| Compound | Space group | System | measured | Method | Remark | Result |
|---|---|---|---|---|---|---|
| SrO2 | Pna21 | - | SrO2 (I4/mmm): volume 13.76 Å³/atom (diffraction) | rev-vdW-DF2 | - | cell volume per atom 15 A^3/atom |
| Al2Ga7Cu2W4Ge | No. 111 | - | - | r2SCAN, with independent particles | - | film k at 365 nm 2.75; film n at 365 nm 3.90 |
| chalcopyrite InCuTe2(111) slab | - | - | - | r2SCAN+rVV10 | may be polar | γ_surf 0.6 J/m2 |
| BiAl3In2Sb4 | No. 160 | wavelength: 940, thickness: 800, diameter: 10, bias: 2.8, gap: HSE06, bands: hse06 | - | HSE06, with r2SCAN's spin-orbit correction | - | theoretical photodiode band gap 0.70 eV |
| La2LuB3O9(010) slab | No. 14 | - | - | r2SCAN | - | γ_surf 1.0 J/m2 |
| Al3ZnRh4(310) slab | No. 229 | - | - | r2SCAN | - | γ_surf 2.5 J/m2 |
| Sn5Al3Ga7Li5Sb5 | No. 25 | - | - | r2SCAN+rVV10 | - | G 33 GPa; Young modulus 81 GPa |
| Ni4FeTa2 | No. 12 | - | - | r2SCAN | - | ρ 12.36 g cm⁻³; signed distance to the hull of all other phases (positive above) 63 meV per atom; E_coh per atom 5.82 eV atom⁻¹; density of states at the Fermi level 0.54 per eV per atom |